Calculated properties

With r²SCAN, we obtain for Ag₂GeTeO₆ (space group R3) a lowest optical phonon at the zone centre (negative if imaginary) of 79.15 cm⁻¹. With HSE12s, we obtain for LaAgMgAl₄ (space group P4/mmm) a bulk modulus of 64 GPa. With WC, we obtain for KAlSbH (space group R3m) a bulk modulus of 27 GPa. Calculations on TaIr2B4 (space group Immm) with HSE06 yield a formation energy of -0.48 eV per atom. Calculations on KTlPb₂Cl₆ (space group R3) (+2% biaxial strain in the (10-10) plane) with PET-MAD-S 1.6 (machine-learned potential) yield a volume of 34.0 Å³ per atom. Measurements on FeSi (P213) at ambient pressure find a band gap of 0.06 eV (electrical transport). With GW (G0W0 from PBEsol), we obtain for B2 FeSi (at 12 GPa) a calculated band gap of 0.00 eV. With PBEsol, we obtain for Heusler HfPd₂Sn (space group Fm3̄m) (+1.6% biaxial strain in the (001) plane) (remark: without LO-TO splitting) a highest zone-center phonon of 156 cm⁻¹. Calculations on WNbAs₂P₂ (space group Cm) with PET-OMAD-S (machine-learned potential) yield a formation energy of -0.47 eV per atom.